When TiCoPtAl (P4222) is calculated with EAM (force field), the atomic volume is 14.9 Å^3/atom.
We ran rev-vdW-DF2 on In2S3 (#166) and found that its strong-absorption onset (α = 10 μm⁻¹) is 2.261 eV, its reflectance (589 nm) is 29.85 %, its refractive index at 589 nm is 3.373, its optical constant k at λ = 589 nm is 0.334, its refractive index at 193 nm is 1.563 and its optical constant k at λ = 193 nm is 1.744. As measured, In2S3 (γ, P-3m1) has a refractive index of 2.84 (300 K, Sb-doped).
When MgB4 (Pnma) (-1.2% biaxial strain in the (100) plane) is calculated with SevenNet-0 (machine-learned potential), the atomic volume is 8.8 Å^3/atom. Measurements on unstrained MgB4 (Pnma) find a volume of 9.04 Å³/atom (diffraction).
When ZrTiCoSi2 (#119) is calculated with PBEsol+SOC, the DOS within ~0.2 eV of E_F is 0.933 states/eV per atom, the highest spin moment of any atom is 0.664 Bohr magnetons and the maximum absolute local orbital moment is 0.015 Bohr magnetons.
We ran DFT (r2SCAN) on In2CoNiSn2 (#160) and found that its lattice constant a is 4.350 angstrom, its c-axis lattice parameter is 21.34 angstrom, its ρ_calc is 8.331 g/cm³, its average nearest-neighbour interatomic distance is 2.653 angstrom, its shortest Ni–neighbor distance in the first coordination shell is 2.669 angstrom and its maximum first-shell bond length around nickel is 2.694 angstrom.
When ordered Ca0.5Sr0.5O2 (#12) (at 12 GPa) is calculated with M11, the calculated electronic band gap is 10.02 eV.
When ZnAg2SiTe3S (P1) is calculated with DFT (PBEsol), the formation energy is -0.21 eV atom⁻¹.
We ran DFT (PBEsol) on CuGaTi2O6 (R3) (-3.6% biaxial strain in the (10-10) plane) and found that its atomic volume is 9.7 Å^3/atom.
When NaAgBaMnV2O8 (#156) is calculated with rMS-RPBEl, the net magnetization is 0.36 μB/atom.
When ordered CoGe0.5Si0.5 (#51) is calculated with DFT (r2SCAN) (remark: doubtful), the atomic volume is 12.0 Å^3/atom.
When Pb2CdSnTe4 (#166) is calculated with DFT (PBEsol) (remark: without LO-TO splitting), the highest-frequency Γ mode without LO–TO splitting is 129 cm-1.
When Ba2GaSn2 (#36) is calculated with PET-MAD-S 1.6 (machine-learned potential), the wavenumber of the lowest-lying optical phonon at the Brillouin zone centre (negative if imaginary) is 36.51 cm-1.
We ran MVS on Sr3WO6 (#12) (+2% biaxial strain in the (010) plane) and found that its calculated E_g (direct) is 3.849 eV.
We ran HSE12s on Ti2Nb2WRu3 (#123) and found that its calculated electronic band gap is 0.00 eV.
We ran MS1 on CuAl2Se4 (#166) (remark: doubtful) and found that its DOS within ~0.2 eV of E_F is 0.329 states/eV per atom.
We ran MACE-MPA-0+D3(BJ) (machine-learned potential) on LuVPO (Pmma) (+1% biaxial strain in the (100) plane) and found that its ΔE vs. the undeformed cell is 2.768 meV/atom and its average in-plane stress (tensile positive) is 2.615 GPa.
We ran HISS on La2Zr2O7 pyrochlore (-2% biaxial strain in the (001) plane) (remark: doubtful) and found that its direction-averaged hole mass m_h (harmonic mean) is 0.816 m_0.
We ran BLYP on Cs2RbInF6 (#225) and found that its calculated electronic band gap is 5.20 eV.
When BaYLiS3 (#11) is calculated with DFT (r2SCAN), the direction-averaged hole mass m_h (harmonic mean) is 1.072 m_0.
When BaTiRuO6 (#162) is calculated with optPBE-vdW, the calculated electronic band gap is 0.00 eV.
When C10H24Cu2N4O8 (#2) is calculated with TPSS (remark: not the ground state), the calculated electronic band gap is 0.39 eV.
When SnW2Se8 (#164) is calculated with SOGGA, the DOS within ~0.4 eV of E_F is 0.593 states/eV per atom.
When LaLu5IrSe2 (#38) is calculated with hybrid DFT (HSE06), the DOS within ~0.2 eV of E_F is 0.560 states/eV per atom.
We ran DFT (PBEsol) on ordered Ti0.75Hf0.25C (#65) (-1% biaxial strain in the (001) plane) and found that its calculated electronic band gap is 0.00 eV.